Calculated properties

monoclinic ordered WS₀.₇₅Se₁.₂₅ (space group #6) (-0.8% biaxial strain parallel to (001)) was studied in r2SCAN+D3(BJ), where its atomic volume equals 19.3 A^3/atom.

Within vdW-DF-C09, Fe9O10 (space group P-1) (remark: not the ground state) is found to have a magnetization M of 1.99 μ_B/atom.

Within HSE06, TiPd5Si (space group P4/mmm) (remark: without LO-TO splitting) is found to have a highest Γ-point phonon frequency of 363 cm⁻¹.

cubic TaSrO₃ (space group #221) (using the SrVO₃ cell parameters) was studied in r²SCAN, where its mean distance to the closest neighbouring atom equals 2.073 Å and its average of the 6 shortest interatomic distances from the Ta site equals 1.914 Å.

Within vdW-DF-cx, cubic BiIrTi₆ (space group #200) (under an applied pressure of 1.5 GPa) is found to have a calculated band-gap energy of 0.00 eV.

monoclinic WMo₂Nb₃C₂N₄ (space group #8) was studied in MACE-MPA-0 (machine-learned potential), where its atomic volume equals 10.7 A^3/atom.

Within GGA-PBEsol, Pb2Cr3As2O2 (space group I-4m2) is found to have a lattice parameter a of 3.915 Å, a unit-cell parameter c of 19.32 Å, a volumetric mass density of 8.435 g/cm³, a mean distance to the closest neighbouring atom of 2.336 Å, a shortest Pb–neighbor distance in the first coordination shell of 2.645 Å and a longest Pb bond length in the first coordination shell of 2.724 Å.

Mg3ZnSe3Te (space group Pmm2) (on the lattice of Cd3ZnSe3Te) was studied in HSE06, where its calculated minimum direct band gap equals 2.448 eV.

Within PET-OMAD-S+D3(BJ) (machine-learned potential), rhombohedral Sc₃Y₅Sb₆As₂ (space group #166) is found to have a C44 of 66.53 GPa, a VRH Poisson's ratio of 0.258, an aggregate compressional wave velocity VP of 4.556 km s⁻¹, a transverse sound velocity vt of the polycrystalline aggregate of 2.604 km s⁻¹ and a θD from elastic constants of 295.1 K.

Within PET-OMat-S (machine-learned potential), tetragonal Ga₂InZn₃Ru₈Ti₂ (space group #139) (remark: without LO-TO splitting) is found to have a highest Γ-point phonon frequency of 252 cm⁻¹.

Within r²SCAN, orthorhombic MoTaCr₂C₄ (space group #25) ([010] axis strained uniaxially by -0.75%) is found to have a lattice parameter a of 2.867 Å, a b-axis lattice constant of 5.406 Å, a unit-cell parameter c of 4.969 Å, a volumetric mass density of 9.251 g/cm³, a mean distance to the closest neighbouring atom of 2.087 Å and a shortest Ta–neighbor distance in the first coordination shell of 2.213 Å.

Within mBJ, Cd3HgS4 (space group Amm2) (+1.5% biaxial strain in the (010) plane, other dimensions held) is found to have a calculated minimum direct band gap of 2.002 eV.

tetragonal Cu₅Ru₃Ti₈ (space group #99) was studied in SevenNet-0 (machine-learned potential), where its ΔHf equals -0.28 eV/atom.

cubic trinickel silicide (Ni₃Si) (space group #225) was studied in SCAN+rVV10, where its ΔHf equals -0.39 eV/atom. Measurements on Ni3Si (Pm-3m) find a formation enthalpy of -149 kJ/mol (298 K).

Within B1WC, γ-selenium(IV) oxide (space group #26) (+1.8% shear, axes [001] and [100]) is found to have a calculated band-gap energy of 4.95 eV.

triclinic In₄Au₅AgSb₄ (space group #2) (under an applied pressure of 6 GPa) was studied in revTPSS, where its calculated band-gap energy equals 0.00 eV.

Within WC, orthorhombic AgIn₂Cu₃ (space group #38) is found to have a DOS near EF (about ±0.2 eV) of 0.255 states/eV per atom.

Within HSE06+D3, monoclinic C₇H₆N₂ (space group #4) (under an applied pressure of 0.5 GPa) (remark: doubtful) is found to have a hole effective mass mh* harmonically averaged over directions of 5.454 m_0.

Within HSE06, monoclinic ordered GeSe₀.₂₅Te₀.₇₅ (space group #8) (-2.4% biaxial strain parallel to (001)) is found to have a longest Se bond length in the first coordination shell of 2.700 Å and an out-of-plane strain ε⊥ for the (001) orientation of 2.576 %.

Within r2SCAN+rVV10, Mo2TiS6 (space group P-31m) is found to have a calculated band-gap energy of 0.00 eV.

Within EAM (force field), tetragonal Ag₈Fe (space group #139) is found to have a lowest zone-center optical phonon frequency (negative if imaginary) of 88.55 cm⁻¹.

tetragonal SnNi₅S₂ (space group #139) was studied in rev-vdW-DF2, where its ΔHf equals -0.37 eV/atom.

Within rev-vdW-DF2, WMoSeTe3 (space group P-6m2) is found to have a hole effective mass mh* harmonically averaged over directions of 0.731 m_0.

tetragonal Cd₂TeSO₈ (space group #115) was studied in HSE06+BSE, where its lowest direct exciton binding energy equals 2.199 eV and its optical gap (lowest bright exciton) equals 2.814 eV.

Within HSE06, tetragonal NbTl₂O₃F (space group #107) ([100] axis strained uniaxially by -1%) is found to have a calculated minimum direct band gap of 3.626 eV.

Within GFN1-xTB (tight binding), rhombohedral Ge₃Si₄C₃ (space group #160) (+4.5% axial strain along [112̄0] at fixed cross-section) is found to have a DOS near EF (about ±0.2 eV) of 0.080 states/eV per atom.

Rh2CoRuAl4 (space group R-3m) was studied in r²SCAN, where its ΔHf equals -0.93 eV/atom.

ZnAl2GeO6 (space group P4/mmm) was studied in GGA-PBEsol, where its calculated band-gap energy equals 0.00 eV.

orthorhombic Al₅CuNi₂ (space group #44) was studied in BEEF-vdW, where its atomic volume equals 13.6 A^3/atom.

Within HSE06+D3(BJ), triclinic C₁₇H₁₅NO₄ (space group #1) is found to have a calculated band-gap energy of 3.52 eV.

Within GGA-PBEsol, Ag2GeS3 (space group Cmc21) (-1.2% uniaxial strain along [010]) is found to have an atomic volume of 21.6 A^3/atom. As measured, unstrained Ag2GeS3 (Cmc21) has a volume of 22.06 Å³/atom (diffraction).

Within PET-OMat-S (machine-learned potential), CaNi5AlGa (space group Cmcm) is found to have a lowest zone-center optical phonon frequency (negative if imaginary) of 68.10 cm⁻¹.